Benchmark for CH4LiO3P (P21/c)

Volume. Calculations give 9.638 Å³/atom with HSE06+D3, 9.675 Å³/atom with SevenNet-0+D3(BJ) (machine-learned potential), 9.631 Å³/atom with r2SCAN+D3(BJ), 10.16 Å³/atom with MACE-MPA-0+D3(BJ) (machine-learned potential), 9.85 Å³/atom with rVV10, 9.716 Å³/atom with r2SCAN+D3(BJ)-ATM, 9.6 Å³/atom with HSE06+D3(BJ) and 9.66 Å³/atom with r2SCAN+rVV10. Experiment gives 9.95 Å³/atom (85 K, diffraction).